First-principles data

La438 (La4Ni3O8) in I4/mmm by PBE => average volume per atom 13.8 Å³ per atom; vs experiment: volume 13.72 Å³/atom (diffraction)
Hf2NbC2N in P3m1 by PBEsol => average volume per atom 11.6 Å³ per atom
TiHfPb2O6 in P4mm by PBE => average volume per atom 13.9 Å³ per atom
Mn2Sr2O5 in P4/mmm, spins ferromagnetic by PBE => average volume per atom 12.7 Å³ per atom; vs experiment: Mn2Sr2O5 (Pbam): volume 12.58 Å³/atom (diffraction)
TlLiBr2 in P4/mmm by PET-OMAD-S (machine-learned potential) => average volume per atom 25.6 Å³ per atom
Zr2InC MAX phase in P63/mmc by WC => average volume per atom 18.1 Å³ per atom
Sc3YIn2N6 in C2/m by PET-OMAD-S (machine-learned potential) => average volume per atom 12.2 Å³ per atom
Sn2ZrHfO8 in I-4 by PBEsol => average volume per atom 11.3 Å³ per atom